Computed values

formula & space group & functional & remark & result & measured \\
\hline
benitoite-type BaTiSi$_{3}$O$_{9}$ & - & vdW-DF-cx & - & volume 13.4 Å³ per atom & volume 13.31 Å³/atom (diffraction) \\
TlCr5Se8 & C2/m & LAK & - & energy of formation -0.80 eV per atom & - \\
double perovskite Ca$_{2}$AlNbO$_{6}$ & - & B3LYP & - & lattice constant a 5.389 Å; lattice constant b 5.463 Å; lattice constant c 9.348 Å; cell angle β 125.07 degrees & a = 5.378, b = 5.415 Å (X-ray powder diffraction, on the paper's own axes) \\
cubic cobalt(II,III) oxide & - & PBE+U & the highest of several & LO phonon at Γ 675 cm⁻¹ & - \\